Computed values

| formula | space group | case | functional | remark | result | measured |
|---|---|---|---|---|---|---|
| SrMg2As2 | P-3m1 | under -3% of biaxial strain in the (0001) plane (on the ordered crystal's own axes) | PBE0 | - | calculated widest DOS gap near the Fermi level EF 2.635 eV; calculated gap between the highest occupied and lowest unoccupied levels 2.635 eV | - |
| Ge11Si3 | P1, No. 1 | - | DFT (r2SCAN) | - | calculated widest DOS gap near the Fermi level EF 0.676 eV; calculated gap between the highest occupied and lowest unoccupied levels 0.676 eV | - |
| HfZrTi2O8 | Cmm2, No. 35 | Bi(Hf), 1 of 4 replaced | HSEsol | - | calculated widest DOS gap near the Fermi level EF 1.606 eV; calculated gap between the highest occupied and lowest unoccupied levels 0.840 eV; total spin magnetic moment of the cell 1 Bohr magnetons; highest spin moment of any atom 0.129 Bohr magnetons | - |
| AlGaS2Te | Imm2 | I substituting for Te (next to 2 Ga), 1 in 6 | DFT (PBEsol) | - | calculated widest DOS gap near the Fermi level EF 1.472 eV; calculated gap between the highest occupied and lowest unoccupied levels 0.000 eV | - |
| SrMgSe2 | R-3m | Br substituting for Se, under -1.5% of biaxial strain in the (0001) plane ({111} on the underlying cubic axes), 7.14% Br | DFT (PBEsol) | - | calculated widest DOS gap near the Fermi level EF 2.263 eV; calculated gap between the highest occupied and lowest unoccupied levels 0.000 eV | - |
| YSi2NbO8 | I-4, No. 82 | - | DFT (PBEsol) | - | calculated widest DOS gap near the Fermi level EF 2.762 eV; calculated gap between the highest occupied and lowest unoccupied levels 2.762 eV | - |
| hexagonal trisodium bismuthide | P6_3/mmc, No. 194 | neutral Vac(Na) (11-fold site), 24-site supercell | DFT (r2SCAN) | doubtful: the moment doesn't fit the electron count, so bands are partly filled on this k-mesh | calculated widest DOS gap near the Fermi level EF 0.351 eV; calculated gap between the highest occupied and lowest unoccupied levels 0.000 eV | Na3Bi (6-layer polytype, P63/mmc): band gap = 0.07 eV (film, 4 layers, 4.5 K, scanning tunnelling spectroscopy) |
| LiCuO | Cmme, No. 67 | - | r²SCAN+D3(BJ) | - | calculated widest DOS gap near the Fermi level EF 1.362 eV; calculated gap between the highest occupied and lowest unoccupied levels 1.362 eV | - |
| Ga3AlP2As2 | R3m, No. 160 | neutral As(P) (site 2 of 2), 32-site supercell | HSE06@PBE | - | calculated widest DOS gap near the Fermi level EF 1.939 eV; calculated gap between the highest occupied and lowest unoccupied levels 1.939 eV | - |
| TiSnO4 | I-4m2, No. 119 | - | DFT (PBE) | - | calculated widest DOS gap near the Fermi level EF 2.318 eV; calculated gap between the highest occupied and lowest unoccupied levels 2.318 eV | - |
| HfSn3O8 | Cmmm, No. 65 | neutral Hf(Sn) (site 1 of 2), 24-site supercell | LAK | - | calculated widest DOS gap near the Fermi level EF 2.977 eV; calculated gap between the highest occupied and lowest unoccupied levels 2.977 eV | - |
| In2GaAl3N6 | Cm, No. 8 | - | HSE06@PBE | - | calculated widest DOS gap near the Fermi level EF 2.603 eV; calculated gap between the highest occupied and lowest unoccupied levels 2.603 eV | - |